First-principles data

TiGeO4 (P-421m) by SevenNet-l3i5 (machine-learned potential) → volume per atom 10.2 Å3/atom
Au₃La (P6₃/mmc, No. 194) by PBEsol → volume per atom 21.6 Å3/atom
Sn2SeS (P4/mmm) by LDA → volume per atom 24.3 Å3/atom
Co3Pd2 (C2/m) by MEAM (force field) → volume per atom 12.6 Å3/atom
GaAl₂As₃ (Imm2, No. 44) by PBEsol → volume per atom 22.8 Å3/atom
Ga₃AlIn₄P₄As₄ (P1, No. 1) by PBEsol → volume per atom 24.0 Å3/atom
SnPdAg₂ (P3m1, No. 156) by PET-OMAD-S (machine-learned potential) → volume per atom 18.0 Å3/atom
gray tin (Sn) by PBE → volume per atom 36.8 Å3/atom [observed: volume = 34.19 Å³/atom (diffraction)]
ReSTe (F4̄3m, No. 216) by r²SCAN → volume per atom 21.7 Å3/atom [observed: volume = 21.19 Å³/atom (diffraction)]
TiWSi₄ (P1̄, No. 2) by PBE → volume per atom 13.9 Å3/atom
Pt₂HfS₆ (C2/m, No. 12) by PBE+D3(BJ) → volume per atom 19.3 Å3/atom
In₃Al₃Ni₂ (P2/m, No. 10) by PET-OMat-S (machine-learned potential) → volume per atom 18.1 Å3/atom